Simulation summary

Mg3Cd2ZnTe6 (P-4m2), +0.5% uniaxial strain along [001] by PET-OMAD-S (machine-learned potential) -> cell volume per atom 33 Å³/atom
Pt1 S6 Sn1 Zr1 (No. 156) by LDA -> theoretical E_gap 0.6 eV
Cu3 Se2 Tl1 (No. 12), -1.5% (001) biaxial strain by GGA-PBEsol -> cell volume per atom 19 Å³/atom
Co4 Pd1 Pt3 (No. 187) by MACE-MPA-0 (machine-learned potential) -> lowest zone-centre optic mode frequency (negative when imaginary) 82.45 cm-1
La5 P4 Se1 (No. 166) by PET-MAD-S 1.6 (machine-learned potential) -> C44 57.20 GPa, ν_VRH 0.243, isotropic aggregate VP 4.815 km s⁻¹, shear sound speed (polycrystalline) 2.805 km s⁻¹, θD from the mean sound velocity 306.0 K
Ca1 Mn2 Sb2 (No. 164), cell parameters taken from CaMn2Bi2 by N12 (remark: doubtful: it relaxed to a cell whose proportions differ from the given one's by over 8%) -> net magnetic moment μ 1.1 Bohr magnetons per atom
MgHg5SeTe5 (P3m1) by PET-OMat-S (machine-learned potential) (remark: without LO-TO splitting) -> ω_max(Γ) 235 cm-1
AgAlS2 (P3m1) by r²SCAN+rVV10 -> cell volume per atom 18 Å³/atom; vs measured: volume 18.14 Å³/atom (diffraction)
Ga1 Sb2 Se1 (No. 12), starting from the C2/m structure by GGA-PBEsol -> minimum Ga–neighbor distance d_min 2.495 Å
C6H8Al2O4 (No. 2), uniaxial [001] strain of +1% by B1WC -> theoretical E_gap 3.9 eV
Hf2 S1 Se5 V1 (No. 8) by r²SCAN (remark: doubtful: it includes the strain energy of another functional's geometry) -> formation energy from the elements -1.3 eV per atom
strontium orthogermanate (Sr2GeO4) (No. 139) by vdW-DF-C09 -> theoretical E_gap 2.4 eV
Bi1 Cl6 K1 Mn1 (No. 149) by r²SCAN -> formation energy from the elements -1.6 eV per atom
Co2 Mg3 Sc2 (No. 12) by vdW-DF -> DOS near EF (about ±0.2 eV) 0.709 states/eV per atom
Se8 V1 W3 (No. 25) by LDA (remark: doubtful: it includes the strain energy of another functional's geometry) -> formation energy from the elements -0.6 eV per atom
TiGa7 (Fm-3m), -0.5% biaxial strain in the (001) plane by HSEsol -> theoretical E_gap 0.0 eV